{"formula": "Ga2InPSb2", "sg": "P3m1, No. 156", "xc": "DFT (PBE)", "unit-cell parameter a [Å]": 4.330, "c lattice constant [Å]": 10.70}
{"formula": "alpha-copper indium selenide", "xc": "DFT (r2SCAN)", "unit-cell parameter a [Å]": 5.804, "c lattice constant [Å]": 11.67, "density [g/cm^3]": 5.681, "average nearest-neighbour interatomic distance [Å]": 2.472, "smallest interatomic separation [Å]": 2.423, "expt.": "a = 5.76 Å, density 5.77 g/cm³ (chalcopyrite)"}
{"formula": "Zn2HgCd3S6", "sg": "Cm, No. 8", "xc": "DFT (r2SCAN)", "unit-cell parameter a [Å]": 15.01, "cell length b [Å]": 4.026, "c lattice constant [Å]": 9.680}
{"formula": "WZ aluminium arsenide", "xc": "DFT (PBEsol)", "unit-cell parameter a [Å]": 4.008, "c lattice constant [Å]": 6.587, "density [g/cm^3]": 3.693, "average nearest-neighbour interatomic distance [Å]": 2.457, "avg. distance from As to its 4 NNs [Å]": 2.460, "expt.": "AlAs (phase not stated): density 3760 kg/m³, or 3.76 g/cm³ (4 K)"}
{"formula": "Ga4In2Au3", "sg": "P-3m1, No. 164", "case": "zinc dopant on a gallium site (10-fold site), 25% Zn", "xc": "DFT (PBEsol)", "unit-cell parameter a [Å]": 4.385, "c lattice constant [Å]": 10.81, "mean dopant-site bond length (CN = 10) [Å]": 2.873, "relative change in mean atomic volume [%]": -1.766}
{"formula": "MgGeBr6", "case": "2D sheet", "xc": "DFT (PBE)", "unit-cell parameter a [Å]": 6.660, "thickness t measured between outermost atomic centres [Å]": 2.964}
{"formula": "WIrO5", "sg": "Amm2, No. 38", "xc": "DFT (PBEsol)", "unit-cell parameter a [Å]": 3.770, "cell length b [Å]": 3.923, "c lattice constant [Å]": 12.35, "density [g/cm^3]": 8.290, "average nearest-neighbour interatomic distance [Å]": 1.893, "smallest interatomic separation [Å]": 1.795}
{"formula": "vacancy-ordered double perovskite rubidium hexachloropalladate(IV)", "sg": "Fm-3m, No. 225", "xc": "DFT (PBEsol)", "unit-cell parameter a [Å]": 9.837, "density [g/cm^3]": 3.419, "average nearest-neighbour interatomic distance [Å]": 2.572, "avg. distance from Rb to its 12 NNs [Å]": 3.481, "expt.": "a = 9.87 Å (cubic)"}
{"formula": "B12GeC2", "sg": "Cm, No. 8", "case": "zinc dopant on a boron site (site 2 of 8), 1 in 24", "xc": "DFT (PBEsol)", "unit-cell parameter a [Å]": 9.111, "cell length b [Å]": 5.769, "c lattice constant [Å]": 5.626, "mean dopant-site bond length (CN = 6) [Å]": 2.164, "relative change in mean atomic volume [%]": 3.417}
{"formula": "In2NS", "sg": "R-3m, No. 166", "xc": "DFT (PBE)", "unit-cell parameter a [Å]": 3.627, "c lattice constant [Å]": 18.34}
{"formula": "Pt3PdSi2", "sg": "C222", "case": "In substituting for Pd, 1 in 4", "xc": "DFT (PBE)", "unit-cell parameter a [Å]": 5.642, "cell length b [Å]": 6.092, "c lattice constant [Å]": 5.632, "mean dopant-site bond length (CN = 10) [Å]": 2.788, "relative change in mean atomic volume [%]": 2.401}
{"formula": "Ir2Sr", "sg": "I4_1/amd, No. 141", "case": "under -1% of biaxial strain in the (001) plane", "xc": "DFT (PBEsol)", "unit-cell parameter a [Å]": 5.354, "c lattice constant [Å]": 7.740}
{"formula": "HfTe2 (hafnium(IV) telluride)", "sg": "P-3m1, No. 164", "xc": "PBE+D3(BJ)", "unit-cell parameter a [Å]": 3.882, "c lattice constant [Å]": 6.572, "expt.": "a = 3.95, c = 6.69 Å (1T)"}
{"formula": "AlGaSc2O6", "sg": "Cm, No. 8", "case": "magnesium dopant on a scandium site (4-fold site), 12.5% Mg", "xc": "DFT (r2SCAN)", "unit-cell parameter a [Å]": 11.84, "cell length b [Å]": 3.053, "c lattice constant [Å]": 6.328, "mean dopant-site bond length (CN = 4) [Å]": 1.954, "relative change in mean atomic volume [%]": -0.295}
{"formula": "SnSi3O8", "sg": "Immm, No. 71", "xc": "DFT (PBE)", "unit-cell parameter a [Å]": 5.688, "cell length b [Å]": 6.115, "c lattice constant [Å]": 6.329}
{"formula": "W (wolfram)", "sg": "Im-3m, No. 229", "xc": "DFT (PBEsol)", "unit-cell parameter a [Å]": 3.153, "density [g/cm^3]": 19.48, "average nearest-neighbour interatomic distance [Å]": 2.731, "smallest interatomic separation [Å]": 2.731, "expt.": "a = 3.165 Å (bcc, hydrogen annealed at 1400 C), density 19.35 g/cm³ (A2)"}
{"formula": "TaSiC2", "sg": "P3m1", "xc": "DFT (r2SCAN)", "unit-cell parameter a [Å]": 3.210, "c lattice constant [Å]": 5.523}
{"formula": "NaBiF4 (sodium bismuth tetrafluoride)", "sg": "R-3m, No. 166", "xc": "DFT (r2SCAN)", "unit-cell parameter a [Å]": 4.063, "c lattice constant [Å]": 18.66, "density [g/cm^3]": 5.751, "average nearest-neighbour interatomic distance [Å]": 2.338, "smallest interatomic separation [Å]": 2.229}
{"formula": "CuAu-I-type Ga2AsSb", "xc": "DFT (PBEsol)", "unit-cell parameter a [Å]": 4.168, "c lattice constant [Å]": 5.890}
{"formula": "Zn2AsBr", "sg": "R3m", "xc": "DFT-LDA", "unit-cell parameter a [Å]": 4.050, "c lattice constant [Å]": 19.86, "density [g/cm^3]": 5.044, "average nearest-neighbour interatomic distance [Å]": 2.396, "smallest interatomic separation [Å]": 2.311}
{"formula": "Cd3Zn3S4Se2", "sg": "P3m1", "xc": "DFT (PBE)", "unit-cell parameter a [Å]": 4.081, "c lattice constant [Å]": 20.14, "density [g/cm^3]": 4.686, "average nearest-neighbour interatomic distance [Å]": 2.457, "avg. distance from Zn to its 4 NNs [Å]": 2.461}
{"formula": "FeNi3", "sg": "Pmmn, No. 59", "xc": "DFT (PBEsol)", "unit-cell parameter a [Å]": 3.996, "cell length b [Å]": 4.936, "c lattice constant [Å]": 4.286, "density [g/cm^3]": 9.111, "average nearest-neighbour interatomic distance [Å]": 2.450, "smallest interatomic separation [Å]": 2.447}
{"formula": "IrSrBaO4", "sg": "I4mm, No. 107", "xc": "DFT (PBEsol)", "unit-cell parameter a [Å]": 3.946, "c lattice constant [Å]": 12.89, "density [g/cm^3]": 7.962, "average nearest-neighbour interatomic distance [Å]": 2.153, "avg. distance from Ir to its 6 NNs [Å]": 2.006}
{"formula": "B2 RuZr", "sg": "Pm-3m, No. 221", "xc": "DFT (PBEsol)", "unit-cell parameter a [Å]": 3.232, "expt.": "a = 3.25 Å (diffraction)"}